r2SCAN meta-GGA run on Cr5In2Ti (P-4m2) finished: lattice constant a = 4.947 Å, lattice constant c = 4.674 Å, mean distance from the In site to its 12 nearest neighbours = 2.721 Å
r²SCAN+D3(BJ) run on bismuthinite (bismuth(III) sulfide) (Pnma) finished: lattice constant a = 11.35 Å, lattice constant b = 3.982 Å, lattice constant c = 11.07 Å, density = 6.825 g/cm³, mean distance to the nearest neighbour = 2.654 Å, shortest distance from S to its first shell of neighbours = 2.607 Å; vs experiment: a = 11.354, b = 3.991, c = 11.188 Å (diffraction, on the paper's own axes), density = 6.78 g/cm³ (orthorhombic, 298 K)
r2SCAN meta-GGA run on HfSc3Zn4 (P4/mmm) finished: lattice constant a = 3.306 Å, lattice constant c = 13.35 Å, density = 6.545 g/cm³, mean distance to the nearest neighbour = 2.865 Å
DFT (PBEsol) run on Al2As2GaP (Imm2) finished: lattice constant a = 3.961 Å, lattice constant b = 11.88 Å, lattice constant c = 5.601 Å, density = 3.836 g/cm³, mean distance to the nearest neighbour = 2.397 Å, shortest distance from As to its first shell of neighbours = 2.447 Å
r2SCAN meta-GGA run on Bi2GaSr (P4/mmm) finished: lattice constant a = 4.901 Å, lattice constant c = 4.953 Å, density = 8.030 g/cm³, mean distance to the nearest neighbour = 3.465 Å
HSE06 hybrid DFT run on NaInO2 (sodium indate) (R-3m) finished: lattice constant a = 3.242 Å, lattice constant c = 16.41 Å, density = 5.662 g/cm³, mean distance to the nearest neighbour = 2.263 Å, shortest distance from O to its first shell of neighbours = 2.202 Å, longest distance from O to its first shell of neighbours = 2.447 Å; vs experiment: a = 3.235 Å (rhombohedral delafossite, hexagonal setting)
HSE06 hybrid DFT run on Cd2Pb3S5 (C2/m) finished: lattice constant a = 12.67 Å, lattice constant b = 5.877 Å, lattice constant c = 9.004 Å, density = 6.920 g/cm³, mean distance to the nearest neighbour = 2.731 Å, β of the conventional cell = 133.9 °
r2SCAN meta-GGA run on MoN (molybdenum mononitride) (P63/mmc), +2.4% uniaxial strain along [1-100] finished: lattice constant a = 2.893 Å, lattice constant c = 11.33 Å, density = 9.025 g/cm³, mean distance to the nearest neighbour = 2.157 Å, shortest distance from Mo to its first shell of neighbours = 2.138 Å, longest distance from Mo to its first shell of neighbours = 2.223 Å; vs experiment: unstrained MoN (hexagonal): density = 9.18 g/cm³ (theoretical density)
DFT (PBEsol) run on CdCl6MnNa2 (R3) finished: lattice constant a = 6.746 Å, lattice constant c = 17.60 Å, density = 3.060 g/cm³, mean distance to the nearest neighbour = 2.559 Å
rVV10 run on MnCoO4 (P21) (remark: doubtful) finished: lattice constant a = 2.862 Å, lattice constant b = 8.802 Å, lattice constant c = 4.961 Å, density = 4.726 g/cm³, mean distance to the nearest neighbour = 1.899 Å, β of the conventional cell = 90.23 °
rVV10 run on C30H15IN9 (P1), at 2 GPa finished: lattice constant a = 6.642 Å, lattice constant b = 7.198 Å, lattice constant c = 13.48 Å, density = 1.793 g/cm³, mean distance to the nearest neighbour = 1.187 Å, shortest distance from I to its first shell of neighbours = 2.102 Å; vs experiment: C30H15IN9 (P1): a = 7.074, b = 7.817, c = 13.842 Å (single crystal, 293 K, single-crystal X-ray diffraction, on the paper's own axes)
r2SCAN meta-GGA run on Cu2O (copper(I) oxide) (Imma), -0.5% biaxial strain in the (010) plane finished: lattice constant a = 6.586 Å, lattice constant b = 7.487 Å, lattice constant c = 3.136 Å, density = 6.147 g/cm³, mean distance to the nearest neighbour = 1.863 Å, shortest distance from O to its first shell of neighbours = 1.859 Å; vs experiment: unstrained Cu2O (Pn-3m): density = 6 g/cm³ (293 to 298 K)
r2SCAN meta-GGA run on CuSb3Sn2 (Cm), +0.5% biaxial strain in the (001) plane finished: lattice constant a = 7.775 Å, lattice constant b = 13.49 Å, lattice constant c = 7.729 Å, density = 5.797 g/cm³, mean distance to the nearest neighbour = 2.676 Å, shortest distance from Cu to its first shell of neighbours = 2.541 Å
r²SCAN+D3(BJ) run on SSe3SnTi (Cm), +2% biaxial strain in the (100) plane finished: lattice constant a = 13.48 Å, lattice constant b = 3.699 Å, lattice constant c = 6.615 Å, density = 4.998 g/cm³, mean distance to the nearest neighbour = 2.565 Å, shortest distance from Ti to its first shell of neighbours = 2.420 Å
r²SCAN+rVV10 run on MoTe6V2 (C2/m) finished: lattice constant a = 17.27 Å, lattice constant b = 3.558 Å, lattice constant c = 8.025 Å, density = 7.022 g/cm³, mean distance to the nearest neighbour = 2.626 Å, β of the conventional cell = 112.5 °
r2SCAN meta-GGA run on Mo3W (P2/m), +0.75% uniaxial strain along [001] finished: lattice constant a = 2.734 Å, lattice constant b = 4.453 Å, lattice constant c = 5.277 Å, density = 12.38 g/cm³, mean distance to the nearest neighbour = 2.733 Å, shortest distance from Mo to its first shell of neighbours = 2.733 Å
r2SCAN meta-GGA run on VCoSi (Pnma) finished: lattice constant a = 5.931 Å, lattice constant b = 3.516 Å, lattice constant c = 6.771 Å, density = 6.489 g/cm³, mean distance to the nearest neighbour = 2.316 Å, shortest distance from Si to its first shell of neighbours = 2.225 Å; vs experiment: a = 5.954, b = 3.596, c = 6.856 Å (293 K, diffraction, on the paper's own axes)
HSE06 hybrid DFT run on GaO2SbSe (P4mm) finished: lattice constant a = 3.750 Å, lattice constant c = 5.822 Å, density = 6.135 g/cm³, mean distance to the nearest neighbour = 2.129 Å, shortest distance from Ga to its first shell of neighbours = 2.012 Å, longest distance from Ga to its first shell of neighbours = 2.012 Å
r²SCAN+rVV10 run on In2Pb2Po2S3 (P-3m1), +1.6% biaxial strain in the (0001) plane finished: lattice constant a = 4.259 Å, lattice constant c = 16.48 Å, density = 7.428 g/cm³, mean distance to the nearest neighbour = 2.949 Å, shortest distance from Po to its first shell of neighbours = 2.924 Å, longest distance from Po to its first shell of neighbours = 2.924 Å
r2SCAN meta-GGA run on Co3PdTe8 (C2/m), +1.6% uniaxial strain along [010] finished: lattice constant a = 11.08 Å, lattice constant b = 7.805 Å, lattice constant c = 8.643 Å, density = 7.561 g/cm³, mean distance to the nearest neighbour = 2.562 Å, shortest distance from Co to its first shell of neighbours = 2.544 Å
r2SCAN meta-GGA run on GeNi8 (I4/mmm) finished: lattice constant a = 7.410 Å, lattice constant c = 3.527 Å, density = 9.297 g/cm³, mean distance to the nearest neighbour = 2.458 Å
r2SCAN meta-GGA run on AgCuGeTe4Zn (I-4), -1% biaxial strain in the (001) plane finished: lattice constant a = 6.068 Å, lattice constant c = 12.44 Å, density = 5.947 g/cm³, mean distance to the nearest neighbour = 2.602 Å, shortest distance from Cu to its first shell of neighbours = 2.554 Å, longest distance from Cu to its first shell of neighbours = 2.554 Å
DFT (PBEsol) run on L12 Ir3Zr (Pm-3m) finished: lattice constant a = 3.935 Å, density = 18.20 g/cm³, mean distance to the nearest neighbour = 2.783 Å; vs experiment: a = 3.943 Å (diffraction)
DFT (PBEsol) run on Fe2Mn6Pd (C2/m), +1.6% biaxial strain in the (001) plane (remark: not the ground state; doubtful) finished: lattice constant a = 8.041 Å, lattice constant b = 3.547 Å, lattice constant c = 7.512 Å, density = 9.040 g/cm³, mean distance to the nearest neighbour = 2.404 Å, shortest distance from Mn to its first shell of neighbours = 2.369 Å
HSE06 hybrid DFT run on Cs2Cu2HfSe4 (P2), C222 order with 100% unlike pairs finished: lattice constant a = 6.017 Å, lattice constant b = 6.016 Å, lattice constant c = 7.891 Å, density = 5.581 g/cm³, mean distance to the nearest neighbour = 2.783 Å
DFT (PBEsol) run on Mn2S3 (R-3c) finished: lattice constant a = 5.684 Å, lattice constant c = 15.52 Å, density = 4.728 g/cm³, mean distance to the nearest neighbour = 2.270 Å, shortest distance from Mn to its first shell of neighbours = 2.270 Å, longest distance from Mn to its first shell of neighbours = 2.303 Å
DFT (PBEsol) run on Mg4NiO5 (C2/m), spins parallel finished: lattice constant a = 9.818 Å, lattice constant b = 2.973 Å, lattice constant c = 7.249 Å, density = 4.250 g/cm³, mean distance to the nearest neighbour = 2.081 Å
r²SCAN+D3(BJ) run on AsO2 (arsenic dioxide) (Pmna), at 4.5 GPa finished: lattice constant a = 5.947 Å, lattice constant b = 4.853 Å, lattice constant c = 5.072 Å, density = 4.851 g/cm³, mean distance to the nearest neighbour = 1.776 Å, shortest distance from As to its first shell of neighbours = 1.770 Å
r2SCAN meta-GGA run on Ca4CdSn2 (R-3m), at 8 GPa finished: lattice constant a = 5.098 Å, lattice constant c = 24.83 Å, density = 4.547 g/cm³, mean distance to the nearest neighbour = 3.079 Å, shortest distance from Sn to its first shell of neighbours = 3.055 Å, longest distance from Sn to its first shell of neighbours = 3.181 Å
r2SCAN meta-GGA run on Cu2Ni3Sn2 (Cm) finished: lattice constant a = 11.78 Å, lattice constant b = 3.904 Å, lattice constant c = 4.926 Å, density = 8.509 g/cm³, mean distance to the nearest neighbour = 2.457 Å, β of the conventional cell = 111.4 °
HSE06+D3 run on CIN (R3m) finished: lattice constant a = 7.070 Å, lattice constant c = 5.861 Å, density = 3.002 g/cm³, mean distance to the nearest neighbour = 1.439 Å; vs experiment: a = 6.87, c = 6.02 Å (hexagonal)
r2SCAN meta-GGA run on Ni2SeTeY7 (Imm2) finished: lattice constant a = 3.859 Å, lattice constant b = 15.37 Å, lattice constant c = 9.510 Å, density = 5.572 g/cm³, mean distance to the nearest neighbour = 2.899 Å, shortest distance from Se to its first shell of neighbours = 3.014 Å